compound & space group & system & functional & result & experimental value \\
\hline
Na6MnSe4 & No. 186 & - & r²SCAN+rVV10 & phonon free energy Fph(50 K) 25 meV/atom; phonon free energy Fph(100 K) 20 meV/atom; phonon free energy Fph(200 K) -3 meV/atom; phonon free energy Fph(298 K) -37 meV/atom; phonon free energy Fph(600 K) -185 meV/atom; phonon free energy Fph(1000 K) -442 meV/atom & - \\
CaN & No. 12 & 600 K & DFT-r2SCAN & median speed of the phonons responsible for heat conduction along the hardest heat-flow direction 2.2 km s⁻¹; median τ of heat-carrying phonons along the direction of lowest κ 3.2 ps & - \\
BaSrSn & No. 62 & 300 K & DFT-r2SCAN & wavenumber below which vibrational modes carry 50% of the heat current 32 1/cm; wavenumber below which vibrational modes carry 90% of the heat current 79 1/cm & - \\
Zn(H2PO2)2 & No. 51 & P 2p3/2 & DFT-HSE06 & binding energy EB (E_VBM = 0) 129.79 eV & - \\
InGeTaO6 & No. 163 & p-type conduction & HSE06 + spin-orbit coupling & Seebeck coefficient at 900 K and a carrier concentration of 1e+18 cm⁻³ 863 μV/K; Seebeck coefficient at 900 K and a carrier concentration of 1e+19 cm⁻³ 665 μV/K; Seebeck coefficient at 900 K and a carrier concentration of 1e+20 cm⁻³ 467 μV/K; Seebeck coefficient at 900 K and a carrier concentration of 1e+21 cm⁻³ 269 μV/K & - \\
Ba2Se3S & No. 1 & - & r²SCAN+rVV10 & square root of the a-axis mean-square displacement of Ba at 298 K 0.128 Å; b-axis RMS displacement of Ba at 298 K 0.129 Å; √⟨u_c²⟩ of Ba at 298 K 0.119 Å; square root of the a-axis mean-square displacement of Se at 298 K 0.139 Å; b-axis RMS displacement of Se at 298 K 0.129 Å; √⟨u_c²⟩ of Se at 298 K 0.139 Å & - \\
K4BeAs2 & R-3m & - & HSE06 + spin-orbit coupling & ni(900 K) 9.9e+15 cm⁻³ & - \\
Pr3Ni4Ge4 & Immm & - & DFT-r2SCAN & resistivity temperature coefficient α at 300 K 0.35 % per K; volume resistivity at 77 K 10 micro-ohm cm; electrical resistivity ρ at 300 K of a 8 nm wire oriented along the most favourable of the three axes 61 micro-ohm cm; current-weighted carrier mean free path ℓ (300 K) 3.3 nm; Drude relaxation time at 300 K 7.3 fs; Wiedemann–Franz estimate of κe at T = 300 K 13 W/m-K & - \\
orthorhombic CrVO4 & - & - & r²SCAN+U and HSE06 & electronic part of the relative permittivity (εel) 4.61; ionic contribution to the dielectric constant 4.33; RI 2.15; birefringence 0.071; normal-incidence reflectivity from ε∞ 0.133; αel 9.01 Å³ per formula unit & - \\
alpha-SnSe & - & 300 K & r²SCAN+rVV10 & phononic part of the thermal conductivity 1.8 W/m-K; kL (no isotope scattering) 1.8 W/m-K; lattice thermal conductivity at a crystallite size of 100 nm 1.4 W/m-K; lattice component of thermal diffusivity 1.2 mm²/s; CV per unit volume 1.48 MJ/(m³ K); heat-capacity-weighted relative anharmonic linewidth (% of phonon frequency) 1.7 & thermal conductivity = 1 W/(m K) (polycrystal, 95% dense, 295 K, laser flash) \\
BaZnOTe & No. 186 & n-type carriers & r²SCAN + spin-orbit coupling & Seebeck coefficient at 300 K and a carrier concentration of 1e+18 cm⁻³ -337 μV/K; Seebeck coefficient at 300 K and a carrier concentration of 1e+19 cm⁻³ -167 μV/K; Seebeck coefficient at 300 K and a carrier concentration of 1e+20 cm⁻³ -112 μV/K; Seebeck coefficient at 300 K and a carrier concentration of 1e+21 cm⁻³ -35 μV/K & - \\
ZrOTe & P4/nmm & - & HSE06 + spin-orbit coupling & intrinsic electrical conductivity divided by the relaxation time at 600 K 0.00043 ×10¹⁸ per Ω m s; intrinsic electrical conductivity divided by the relaxation time at 900 K 0.025 ×10¹⁸ per Ω m s & - \\